Within RS-DDH+SOC, scheelite lutetium orthoniobate is found to have a calculated lowest direct band-gap energy E_dir of 5.947 eV. BAl2N3 [Cc] (+2% equibiaxial strain in (100), other strain components zero) was studied in PBE0-1/3, where its calculated lowest direct band-gap energy E_dir equals 5.947 eV. the cadmium mercury zinc selenide Cd2Hg3Zn3Se8 [P3m1] (in the Cd2Hg3Zn3S8 lattice) was studied in DFT-HSE06, where its calculated lowest direct band-gap energy E_dir equals 0.984 eV. BaBi2O4 [C2/m] (at 6 GPa) was studied in r2SCAN+D3(BJ), where its calculated lowest direct band-gap energy E_dir equals 2.933 eV. In2Si2S3O3 [P1] was studied in DD-r2SCANH, where its calculated lowest direct band-gap energy E_dir equals 3.344 eV. the magnesium mercury sulfide MgHg2S3 [Cc] (uniaxial strain ε = +3.6% along [010]) was studied in r2SCAN+rVV10, where its calculated lowest direct band-gap energy E_dir equals 0.921 eV. Within MS2, trimagnesium dinitride (Mg3N2) [R-3c] (at 8 GPa) is found to have a calculated lowest direct band-gap energy E_dir of 1.798 eV. As measured, Mg3N2 (Ia-3) at ambient pressure has a band gap of 2.8 eV. Within N12-SX, NaTlS2 [R-3m] is found to have a calculated lowest direct band-gap energy E_dir of 1.709 eV.